Simulation summary

Within PW91, rhombohedral ordered Mg0.5Zn0.5O [R-3m] is found to have a volume of 9.9 Å³/atom.

Within DFT (r2SCAN), HfTaPtZn [P4mm] (remark: doubtful) is found to have a lattice constant c of 5.833 Å and a mean distance from the Hf site to its 10 nearest neighbours of 2.859 Å.

Within DFT-PBE, orthorhombic PtNiSi2 [Pmn2_1] (+2.25% uniaxial strain along [010]) is found to have a volume of 14.0 Å³/atom.

Within PW91, antiperovskite Ni3GaC is found to have a density of states within about 0.2 eV of the Fermi level of 0.448 states/eV per atom.

orthorhombic NiB [Cmcm] was studied in DFT (r2SCAN), where its volume equals 7.9 Å³/atom. As measured, it has a volume of 8.02 Å³/atom (diffraction).

Within DFT-PBEsol, rhombohedral ordered InP0.4Sb0.6 [R3m] (-0.75% biaxial strain in the (11-20) plane) is found to have an energy relative to the unstrained cell of 1.001 meV/atom and a mean in-plane stress, positive in tension of -0.703 GPa.

beta-Ge3N4 (-1% biaxial strain in the (0001) plane) was studied in DFT-PBE, where its mean in-plane stress, positive in tension equals -3.958 GPa.

tetragonal ordered Ge0.5Sn0.5O [P4mm] was studied in LDA+U, where its hole mass (harmonic mean over directions) equals 1.071 m_e.